When AlBNP in P3m1 (pressurized to 5 GPa) is calculated with PBE, the calculated bandgap energy is 1.24 eV.
We ran HSEsol on Co3GeSnS2 in R-3m and found that its calculated bandgap energy is 0.00 eV.
We ran PBE on Cd2SSe in P-4m2 (+2% uniaxial strain along [100], other dimensions held) and found that its calculated bandgap energy is 0.63 eV.
We ran HSE06@PBE on Hg3SO6 in P3_121 (+2.4% equibiaxial strain in (0001), other strain components zero) and found that its calculated bandgap energy is 1.79 eV.
When unstrained Ti2CGe (P63/mmc) is measured, the band gap is 0 eV (a metal, no gap). We ran LAK on Ti2CGe MAX phase (uniaxially strained by +3% along [0001]) and found that its calculated bandgap energy is 0.00 eV.
We ran PBE on Li2PdAl in F-43m and found that its calculated bandgap energy is 0.00 eV.
We ran PBEsol on Ti3NbSi4 in Pmmm and found that its calculated bandgap energy is 0.00 eV.
When the bismuth manganese telluride BiMnTe3 in C2/m is calculated with rev-vdW-DF2, the calculated bandgap energy is 0.00 eV.
As measured, HgSO4 (Pmn21) at ambient pressure has a band gap of 4.13 eV (298 K, UV-Vis-NIR transmittance). When HgSO4 in F-43m (at 8 GPa) is calculated with HSE06@PBE, the calculated bandgap energy is 4.53 eV.
We ran HSEsol on a sheet of gallium selenide GaSe and found that its calculated bandgap energy is 3.01 eV.
In experiments on unstrained PbSe0.5Te0.5 (alloy, Fm-3m), the band gap is 0.3 eV (300 K, optical gap). We ran r2SCAN on Pb2SeTe in P4mm (+0.5% uniaxial strain along [001]) and found that its calculated bandgap energy is 0.72 eV.
When NbSn4S8Se2 in P3m1 is calculated with rev-vdW-DF2, the calculated bandgap energy is 0.00 eV.
We ran mBJ on PbHgSSe in P3m1 and found that its calculated bandgap energy is 1.20 eV.
When C (Fd-3m) is measured, the band gap is 5.5 eV (diamond). When cubic diamond (C) is calculated with WC, the calculated bandgap energy is 4.08 eV.
Measurements on unstrained CdGeAs2 (I-42d) find a band gap of 0.53 eV. We ran r2SCAN on CdGeAs2 in Aem2 (-0.8% biaxial strain in the (100) plane) and found that its calculated bandgap energy is 0.00 eV.
Measurements on unstrained CsPbCl2Br (alloy, Pnma) find a band gap of 2.88 eV. We ran GW (G₀W₀@PBE) on CsPbCl2Br in P4/mmm (+2.4% (100) biaxial strain) and found that its calculated bandgap energy is 3.15 eV.
When the scandium indium aluminum nitride ScInAl2N4 in Pm is calculated with r2SCAN+rVV10, the calculated bandgap energy is 2.58 eV.
Experimentally, unstrained RuSi (P213) has a band gap of 0.31 eV (activated resistivity). We ran PBE on FeSi-type RuSi in P213 (-3% uniaxial strain along [111]) and found that its calculated bandgap energy is 0.19 eV.
We ran HSE06@PBE on Rb2SeBr6 in Fm-3m (on the lattice of K2SeBr6) and found that its calculated bandgap energy is 2.42 eV.
When MgGe2SnSe5 in P3m1 is calculated with SCAN, the calculated bandgap energy is 0.00 eV.
We ran r2SCAN on PdMnTe2Se2 in P2/m and found that its calculated bandgap energy is 0.00 eV.
When a sheet of TaSnS3Se is calculated with LDA, the calculated bandgap energy is 0.00 eV.
As measured, GaAs (F-43m) has a band gap of 1.4 eV (cubic, 298 K). We ran GW (G₀W₀@PBE) on ZB GaAs and found that its calculated bandgap energy is 0.97 eV.
We ran PBEsol on the Co-Ni-Cu-Al compound CoNiCuAl3 in Pm (-2.25% equibiaxial strain in (010), other strain components zero) and found that its calculated bandgap energy is 0.00 eV.
We ran HSE06@PBE on PbMgSe2 in R3m and found that its calculated bandgap energy is 1.97 eV.
When Si3GeSn2 in I-4m2 (pressurized to 2 GPa) is calculated with HSE06@PBE, the calculated bandgap energy is 0.81 eV.
When the titanium molybdenum platinum sulfide TiMo2PtS8 in P3m1 is calculated with r2SCAN, the calculated bandgap energy is 0.00 eV.
We ran HSE06 on Mn4Co4CN in P4/mmm and found that its calculated bandgap energy is 0.00 eV.
We ran HSE06 on Cu2Al2SbPCl2 in C2 (+1.6% (100) biaxial strain) and found that its calculated bandgap energy is 2.17 eV.
Experimentally, unstrained SiO2 (α-quartz, P3121) has a band gap of 8.9 eV. When alpha-quartz SiO2 in P3_221 (uniaxial strain ∥ [1-100]: +3%, transverse dimensions constant) is calculated with AM05, the calculated bandgap energy is 5.70 eV.
Experiment gives SnS1.25Se0.75 (alloy, P-3m1) an optical gap of 1.71 eV (300 K, piezoreflectance). We ran PBE+D3(BJ) on Sn4S5Se3 in Pm (Pm ordered phase, 46% dissimilar pairs) and found that its calculated bandgap energy is 0.50 eV.
When GaBNSb in R3m (pressurized to 9 GPa) is calculated with LAK, the calculated bandgap energy is 0.00 eV.